Simulation summary

KCrSCl₂ [P4/mmm] / r²SCAN+rVV10 / maximum magnetic moment on an individual atom 2.91 μB / μ_0M_s 0.31 T / magnitude of the spin polarisation of the Fermi-level density of states 100 % / ferromagnetic stabilization energy relative to the lowest competing magnetic order 78 meV per magnetic atom
LaMo₆Se₈ [R-3] / r²SCAN (remark: the magnetic order is undecided) / maximum magnetic moment on an individual atom 0.06 μB / μ_0M_s 0.03 T / magnitude of the spin polarisation of the Fermi-level density of states 14 % / ferromagnetic stabilization energy relative to the lowest competing magnetic order 1 meV per magnetic atom
GdCu₃Ga₂ [Cmmm] / r²SCAN / maximum magnetic moment on an individual atom 7.10 μB / μ_0M_s 0.00 T / magnitude of the spin polarisation of the Fermi-level density of states 0.0 % / ferromagnetic stabilization energy relative to the lowest competing magnetic order -15 meV per magnetic atom
Ca₂CuO₂Cl₂ [I4/mmm] / HSE06 / maximum magnetic moment on an individual atom 0.67 μB / μ_0M_s 0.00 T [measured: ordered moment = 0.25 μB (for Cu, neutron diffraction)]
BaCoO₂ [I-42d] / r²SCAN / maximum magnetic moment on an individual atom 2.33 μB / μ_0M_s 0.00 T / ferromagnetic stabilization energy relative to the lowest competing magnetic order -29 meV per magnetic atom
Mn₂FeSbO₆ [R3] / PBE / maximum magnetic moment on an individual atom 3.90 μB / μ_0M_s 0.51 T / ferromagnetic stabilization energy relative to the lowest competing magnetic order -265 meV per magnetic atom [measured: Mn2FeSbO6 (ilmenite-type, Fe/Sb disordered, R-3): saturation moment per atom = 0.435 μB (ceramic, 10 K, SQUID magnetometry)]
CaCu₂O₃ [Pmmn] / r²SCAN / maximum magnetic moment on an individual atom 0.51 μB / μ_0M_s 0.00 T / ferromagnetic stabilization energy relative to the lowest competing magnetic order -103 meV per magnetic atom [measured: ordered moment = 0.2 μB (orthorhombic pseudo-ladder, single crystal, for Cu, neutron diffraction)]
DyMnO₃ [Pnma] / r²SCAN (remark: 4f moments left out) / maximum magnetic moment on an individual atom 3.23 μB / μ_0M_s 0.00 T / ferromagnetic stabilization energy relative to the lowest competing magnetic order -6 meV per magnetic atom
NaNiO₂ [P2₁/c] / r²SCAN+U (remark: the magnetic order is undecided) / maximum magnetic moment on an individual atom 1.01 μB / μ_0M_s 0.00 T / ferromagnetic stabilization energy relative to the lowest competing magnetic order -1 meV per magnetic atom [measured: NaNiO2 (monoclinic Jahn-Teller distorted layered structure, C2/m): ordered moment = 1 μB (powder, for Ni, neutron diffraction)]
RbFeS₂ [C2/c] / PBE / maximum magnetic moment on an individual atom 2.70 μB / μ_0M_s 0.00 T / ferromagnetic stabilization energy relative to the lowest competing magnetic order -403 meV per magnetic atom [measured: ordered moment = 1.8 μB (powder, for Fe, neutron diffraction)]
Ce₄B₂N₅ [C2/m] / PBE / maximum magnetic moment on an individual atom 0.37 μB / μ_0M_s 0.13 T / magnitude of the spin polarisation of the Fermi-level density of states 41 % / ferromagnetic stabilization energy relative to the lowest competing magnetic order 1 meV per magnetic atom
K₂CoMnO₄ [I-4] / r²SCAN / maximum magnetic moment on an individual atom 2.82 μB / μ_0M_s 0.00 T / magnitude of the spin polarisation of the Fermi-level density of states 100 %
TiNbVMo [F-43m] / PBE / maximum magnetic moment on an individual atom 1.21 μB / μ_0M_s 0.00 T / magnitude of the spin polarisation of the Fermi-level density of states 0.0 % / ferromagnetic stabilization energy relative to the lowest competing magnetic order -23 meV per magnetic atom
Mn₄Si [C2/m] / r²SCAN / maximum magnetic moment on an individual atom 3.34 μB / μ_0M_s 0.00 T / magnitude of the spin polarisation of the Fermi-level density of states 0.0 % / ferromagnetic stabilization energy relative to the lowest competing magnetic order -166 meV per magnetic atom
CeRu₆B₃ [P-6] / r²SCAN (remark: the magnetic order is undecided) / maximum magnetic moment on an individual atom 0.12 μB / μ_0M_s 0.05 T / magnitude of the spin polarisation of the Fermi-level density of states 1 % / ferromagnetic stabilization energy relative to the lowest competing magnetic order 0.0 meV per magnetic atom
ScMgB [P-3m1] / r²SCAN / maximum magnetic moment on an individual atom 0.07 μB / μ_0M_s 0.03 T / magnitude of the spin polarisation of the Fermi-level density of states 2 % / ferromagnetic stabilization energy relative to the lowest competing magnetic order 0.5 meV per magnetic atom
KNiFeF₆ [P4mm] / r²SCAN+U / maximum magnetic moment on an individual atom 3.97 μB / μ_0M_s 0.00 T / ferromagnetic stabilization energy relative to the lowest competing magnetic order -98 meV per magnetic atom
MnU₂O₆ [P4₂/mnm] / r²SCAN+U / maximum magnetic moment on an individual atom 4.27 μB / μ_0M_s 0.00 T / ferromagnetic stabilization energy relative to the lowest competing magnetic order -1 meV per magnetic atom
MnC2O5 [C2] / PBE / maximum magnetic moment on an individual atom 3.98 μB / μ_0M_s 0.00 T / ferromagnetic stabilization energy relative to the lowest competing magnetic order -10 meV per magnetic atom
KLi₃Eu₂P₃ [P-6m2] / r²SCAN / maximum magnetic moment on an individual atom 6.60 μB / μ_0M_s 0.00 T / magnitude of the spin polarisation of the Fermi-level density of states 0.0 % / ferromagnetic stabilization energy relative to the lowest competing magnetic order -1 meV per magnetic atom
Ba₂MnNbO₆ [I4/mmm] / r²SCAN+rVV10 / maximum magnetic moment on an individual atom 3.23 μB / μ_0M_s 0.00 T / ferromagnetic stabilization energy relative to the lowest competing magnetic order -14 meV per magnetic atom
GdZn₃P₃ [P6₃/mmc] / r²SCAN+rVV10 (remark: the magnetic order is undecided) / maximum magnetic moment on an individual atom 6.98 μB / μ_0M_s 0.00 T / ferromagnetic stabilization energy relative to the lowest competing magnetic order -1 meV per magnetic atom
Eu₂InTaO₆ [P2₁/c] / r²SCAN (remark: the magnetic order is undecided) / maximum magnetic moment on an individual atom 6.69 μB / μ_0M_s 1.23 T / ferromagnetic stabilization energy relative to the lowest competing magnetic order 1 meV per magnetic atom
MnRuF6 [P-1] / r²SCAN / maximum magnetic moment on an individual atom 4.00 μB / μ_0M_s 0.34 T
GdNi₂Si₂ [I4/mmm] / r²SCAN / maximum magnetic moment on an individual atom 7.10 μB / μ_0M_s 0.00 T / magnitude of the spin polarisation of the Fermi-level density of states 0.0 % / ferromagnetic stabilization energy relative to the lowest competing magnetic order -4 meV per magnetic atom
LiGe₂VO₆ [C2/c] / r²SCAN+U / maximum magnetic moment on an individual atom 1.51 μB / μ_0M_s 0.00 T / ferromagnetic stabilization energy relative to the lowest competing magnetic order -24 meV per magnetic atom [measured: LiGe2VO6 (monoclinic pyroxene, antiferromagnetic, P21/c): ordered moment = 1.14 μB (powder, for V, neutron scattering)]
Ag₃CuF₆ [P-31c] / r²SCAN+rVV10 (remark: the magnetic order is undecided) / maximum magnetic moment on an individual atom 1.10 μB / μ_0M_s 0.17 T / ferromagnetic stabilization energy relative to the lowest competing magnetic order 0.0 meV per magnetic atom
G-phase Nb6Fe16Si7 [Fm-3m] / r²SCAN / maximum magnetic moment on an individual atom 2.36 μB / μ_0M_s 0.00 T / magnitude of the spin polarisation of the Fermi-level density of states 0.0 % / ferromagnetic stabilization energy relative to the lowest competing magnetic order -33 meV per magnetic atom
Mn₂F₅ [C2/m] / r²SCAN+U / maximum magnetic moment on an individual atom 4.09 μB / μ_0M_s 0.00 T / ferromagnetic stabilization energy relative to the lowest competing magnetic order -8 meV per magnetic atom
K₂CrS₂ [Ibam] / PBE / maximum magnetic moment on an individual atom 2.80 μB / μ_0M_s 0.00 T / ferromagnetic stabilization energy relative to the lowest competing magnetic order -161 meV per magnetic atom
LaMnSi [P4/nmm] / r²SCAN / maximum magnetic moment on an individual atom 3.64 μB / ferromagnetic stabilization energy relative to the lowest competing magnetic order -146 meV per magnetic atom [measured: ordered moment = 3.27 μB (powder, for Mn, 1.4 K, neutron diffraction)]
MnRuBr₅ [Cm] / r²SCAN / maximum magnetic moment on an individual atom 4.37 μB / μ_0M_s 0.00 T / ferromagnetic stabilization energy relative to the lowest competing magnetic order -4 meV per magnetic atom